Computed values

lonsdaleite Si, [0001] axis strained uniaxially by +0.8% by GFN1-xTB (tight binding) => lowest optical phonon frequency at Γ (imaginary shown as negative) 92.95 1/cm
rutile-type SiO₂, +4.5% [110] uniaxial strain, lateral dimensions fixed by PBEsol => theoretical energy band gap 4.70 eV; vs measured: unstrained SiO2 (P42/mnm): optical gap = 8.75 eV (single crystal, 290 K, optical absorption threshold)
TiSi2O6 [C222], +1.5% biaxial strain in the (001) plane by RPBE (remark: doubtful) => directional harmonic mean hole mass ⟨1/mh*⟩⁻¹ 2.395 m_e
PbZnSSe [No. 156] by r2SCAN => atomic volume 27.7 Å³ per atom